First-principles data

DFT (LDA) predicts that the (10-10) surface plane of ordered Zr0.5Ti0.5N (space group P-3m1) (6.3 Å film) has a calculated VBM–CBM gap of 0.00 eV.
DD-r²SCANH gives Ba3SiS4O (space group R3m) a calculated VBM–CBM gap of 4.78 eV.
rVV10 predicts that antimony phosphide (space group P-1) has a calculated VBM–CBM gap of 0.00 eV.
HSE12s predicts that the (100) surface of La4Sn2O (space group I4/mmm) (9.6 Å film) has a calculated VBM–CBM gap of 0.00 eV.
DFT (LDA) predicts that the (11-20) surface plane of HgPbO3 (space group R-3) (8.7 Å film) (remark: doubtful: the gap is so narrow that the bands may be crossed or inverted) has a calculated VBM–CBM gap of 0.11 eV.
DFT (r2SCAN) gives the (101) surface plane of SrRh2Sn2 (space group I4/mmm) (4.1 Å film) a calculated VBM–CBM gap of 0.00 eV.
GAM predicts that rock-salt CaTe (space group Fm-3m) has a calculated VBM–CBM gap of 1.70 eV. In experiments on CaTe (Fm-3m), the optical gap is 4.1 eV.
DFT (r2SCAN) predicts that the (11-20) surface of Mg4IrPdIn2 (space group P-6m2) (9.2 Å film) has a calculated VBM–CBM gap of 0.00 eV.